Simulation summary

1. Rh: rSCAN volume 13.7 Å^3/atom; vs measured: volume = 13.75 Å³/atom (diffraction)
2. tetragonal ordered Ba₀.₅Sr₀.₅NbO₃ in P4/mmm, under biaxial strain of +2% in the (100) plane: PBE volume 14.1 Å^3/atom
3. trigonal S₉SeSn₄V in P3m1, under biaxial strain of -2.4% in the (0001) plane: PBE+D3(BJ) a 3.522 Å, cell length c 29.39 Å, crystallographic density D_x 4.698 g/cm3, average nearest-neighbor distance ⟨d_NN⟩ 2.523 Å, shortest V–neighbor distance in the first coordination shell 2.385 Å, longest V–X distance (X = first-shell neighbor) 2.555 Å
4. trigonal Hg₂Mg₃S₆Zn in P3m1: PBE crystallographic density D_x 4.249 g/cm3, average nearest-neighbor distance ⟨d_NN⟩ 2.464 Å, a 4.074 Å, cell length c 19.90 Å, mean bond length between the S site and its 4 nearest neighbours 2.495 Å
5. rhombohedral CrKSe₂ in R3̄m, under biaxial strain of +1.5% in the (0001) plane: PBE relative change in the (0001) interplanar spacing -1.006 %
6. tetragonal Cd₂PbSe₃ in I4̄m2: PBEsol (remark: doubtful) direction-averaged hole mass m_h (harmonic mean) 0.390 mₑ
7. trigonal PbSSeZn in P3m1, ε_[0001] = -3%, uniaxial: HSE06@PBE calculated band-gap energy 0.58 eV
8. tetragonal ordered Sn₀.₅Si₀.₅C in P4̄m2, under biaxial strain of +3% in the (110) plane: PBEsol (remark: without LO-TO splitting) highest Γ-point phonon frequency 680 1/cm
9. trigonal CaCrF₆Li in P3̄1c, under +6.75% shear between [11̄00] and [0001]: PBEsol average nearest-neighbor distance ⟨d_NN⟩ 1.946 Å, shortest Li–neighbor distance in the first coordination shell 1.976 Å, longest Li–X distance (X = first-shell neighbor) 2.060 Å
10. MgCd2ZnS4 in Pm: r2SCAN+D4 bulk modulus B_0 65 GPa
11. B2 NiAl in Pm-3m: revPBE density of states within about 0.2 eV of the Fermi energy 0.437 states/eV per atom, Fermi-surface average of v_F 7.103 10⁵ m/s
12. InPO4 in P3121: MACE-MPA-0 (machine-learned potential) ΔE_f -2.14 eV per atom
13. hexagonal AsBrMo in P6̄m2: LDA volume 18.7 Å^3/atom
14. monoclinic GaN₂OP in Cm, under biaxial strain of -3% in the (001) plane: PBEsol volume 11.3 Å^3/atom
15. tetragonal CuGd₂O₄ in I4/mmm, ε_[110] = -1.5%, uniaxial: MACE-MPA-0 (machine-learned potential) strain-induced change in total energy 2.566 meV atom⁻¹, uniaxial stress σ (positive in tension) -4.219 GPa
16. AgCuAl2 in P2/m, -1.2% biaxial strain in the (001) plane: PBE volume 15.3 Å^3/atom
17. trigonal Ge₃SiSn₂ in P3m1: PET-OMAD-S (machine-learned potential) ΔE_f 0.08 eV per atom
18. SrZnPF in P4/nmm: TPSS calculated band-gap energy 1.01 eV
19. orthorhombic MoN₃Ti₂ in Immm: r2SCAN density of states within about 0.2 eV of the Fermi energy 0.423 states/eV per atom
20. cubic Cs₂I₆Te in Fm3̄m, under +1.2% shear between [110] and [001]: PBEsol strain-induced change in total energy 0.148 meV atom⁻¹, stress in shear 0.092 GPa
21. MoSe₂, free-standing 2D crystal, +0.5% in-plane biaxial strain: Stillinger-Weber (force field) strain-induced change in total energy 0.660 meV atom⁻¹, average in-plane stress σ_2D (+ tensile, − compressive) 0.662 N/m
22. tetragonal CuORb in I4/mmm, starting from the I4̄m2 structure: r2SCAN calculated band-gap energy 1.51 eV
23. ordered W₀.₅Mo₀.₅S₀.₂₅Te₁.₇₅, free-standing 2D crystal, +0.75% in-plane biaxial strain: LDA density of states within about 0.2 eV of the Fermi energy 0.313 states/eV per atom
24. cubic Ag₄InY in F4̄3m, under biaxial strain of -1% in the (001) plane: LDA crystallographic density D_x 9.464 g/cm3, average nearest-neighbor distance ⟨d_NN⟩ 2.832 Å, shortest Ag–neighbor distance in the first coordination shell 2.673 Å, longest Ag–X distance (X = first-shell neighbor) 2.714 Å, relative change in the (001) interplanar spacing 1.128 %
25. orthorhombic Ba₂FeO₆Sn in Pmmm: PET-OMat-S (machine-learned potential) (remark: doubtful) shear modulus (VRH average) 79.23 GPa, E_VRH 195.0 GPa, relative energy vs. the P4/mmm polymorph 0.17 meV atom⁻¹, ν_H 0.231, polycrystalline longitudinal sound velocity 5.911 km s⁻¹, polycrystalline shear wave velocity 3.497 km s⁻¹
26. rhombohedral C₆HfSi₅ in R3: PET-OMAD-S (machine-learned potential) C44 124.2 GPa, ν_H 0.240, polycrystalline longitudinal sound velocity 8.575 km s⁻¹, polycrystalline shear wave velocity 5.013 km s⁻¹, Debye temperature from elastic constants 741.0 K
27. trigonal Ag₂BrCl₂Li in P3m1, under biaxial strain of -1.5% in the (0001) plane: PBE calculated lowest direct bandgap 1.847 eV
28. RbLaRu2O6 in P4/mmm: SevenNet-l3i5 (machine-learned potential) bulk modulus B_0 168 GPa
29. tetragonal O₄RhSr₂ in I4/mmm: PBE density of states within about 0.2 eV of the Fermi energy 0.484 states/eV per atom, spin polarization near the Fermi level -38.53 %, maximum site-projected spin moment 0.578 μB
30. tetragonal HfN₂V in P4/mmm: PBE (remark: not the ground state) volume 10.6 Å^3/atom
31. orthorhombic CoCuNb in Imma: LDA calculated band-gap energy 0.00 eV
32. cubic BiBr₆CuK₂ in Fm3̄m, P = 2 GPa: PET-MAD-S 1.6 (machine-learned potential) volume 30.7 Å^3/atom